Computed values

Task: estimate the SevenNet-l3i5+D3(BJ) (machine-learned potential) result for SnSiGeAs4 in P2, No. 3 (-0.5% isotropic strain within the (001) plane).
Answer: atomic volume 24 Å^3/atom

Task: estimate the PBE+U result for V3NO7 in R3m, No. 160.
Answer: atomic volume 13 Å^3/atom

In the lab, Pd5Sr (P6/mmm) shows a volume of 18.37 Å³/atom (diffraction).
Q: What does PET-OMAD-S (machine-learned potential) give for Pd5Sr in P6/mmm, No. 191?
A: The atomic volume is 18 Å^3/atom.

Task: estimate the LDA result for AgTi2 in I4/mmm, No. 139 (+1.5% strain applied along the [110] axis).
Answer: atomic volume 16 Å^3/atom

When unstrained PbSe (Fm-3m) is measured, the volume is 28.67 Å³/atom (298 K, diffraction).
Q: What does MACE-MPA-0 (machine-learned potential) give for B1 PbSe (+0.5% isotropic strain within the (111) plane)?
A: The atomic volume is 30 Å^3/atom.

Q: What does MACE-MPA-0 (machine-learned potential) give for rock-salt CsBr in Fm-3m (-1.5% biaxial strain in the (001) plane)?
A: The atomic volume is 48 Å^3/atom.

Q: What does PET-OMat-S (machine-learned potential) give for RhCo4Ni in Cm (+3% biaxial strain in the (001) plane)?
A: The atomic volume is 12 Å^3/atom.

Task: estimate the PBE result for MgFeF4 in Cmmm (-1.5% uniaxial strain along [001]).
Answer: atomic volume 12 Å^3/atom

Q: What does PET-OMat-S (machine-learned potential) give for Fe2LiNaF6 in Amm2, No. 38 (-1% strain applied along the [001] axis) (remark: doubtful: it relaxed to a cell whose proportions differ from the given one's by over 8%)?
A: The atomic volume is 12 Å^3/atom.

Q: What does LDA give for VTiCN in R3m (-1% uniaxial strain along [0001])?
A: The atomic volume is 9 Å^3/atom.

Task: estimate the PBEsol result for CoNi3 in R-3m.
Answer: atomic volume 10 Å^3/atom

Q: What does PBE give for Sc3TiN4 in Pm-3m (+1.5% biaxial strain in the (110) plane)?
A: The atomic volume is 11 Å^3/atom.

Task: estimate the PET-OMat-S (machine-learned potential) result for MnCuB8 in C2/m.
Answer: atomic volume 8 Å^3/atom

Task: estimate the r2SCAN result for YScAl2O6 in P-3m1 (-2.4% biaxial strain in the (10-10) plane).
Answer: atomic volume 11 Å^3/atom

In the lab, unstrained GeO2 (P42/mnm) shows a volume of 9.23 Å³/atom (diffraction).
Task: estimate the rigid-ion Morse (force field) result for rutile GeO2 (-0.8% strain applied along the [100] axis).
Answer: atomic volume 9 Å^3/atom

In the lab, TaC (Fm-3m) shows a volume of 11.04 Å³/atom (diffraction).
Task: estimate the PBEsol result for TaC in P6_3mc, No. 186.
Answer: atomic volume 14 Å^3/atom

As measured, ZrN (Fm-3m) has a volume of 11.99 Å³/atom (diffraction).
Task: estimate the PW91 result for rock-salt ZrN.
Answer: atomic volume 12 Å^3/atom

Task: estimate the LDA result for Hg2STe in P4/mmm, No. 123.
Answer: atomic volume 23 Å^3/atom

Task: estimate the PET-OMAD-S (machine-learned potential) result for AuPt in Pm-3m, No. 221.
Answer: atomic volume 16 Å^3/atom

Task: estimate the optB88-vdW result for NbTaO5 in Pm, No. 6 (+2% strain applied along the [001] axis).
Answer: atomic volume 14 Å^3/atom

As measured, ZrBaO3 (Pm-3m) has a volume of 14.73 Å³/atom (diffraction).
Task: estimate the PBEsol result for cubic ZrBaO3 in Pm-3m, No. 221 (starting from the P4mm structure).
Answer: atomic volume 15 Å^3/atom

Task: estimate the PBE result for WTa in Cmmm, No. 65.
Answer: atomic volume 17 Å^3/atom

Task: estimate the PBEsol result for Al2CuPt in P3m1, No. 156.
Answer: atomic volume 14 Å^3/atom

Q: What does PET-OMat-S+D3(BJ) (machine-learned potential) give for TaNbSb2 in Cc?
A: The atomic volume is 21 Å^3/atom.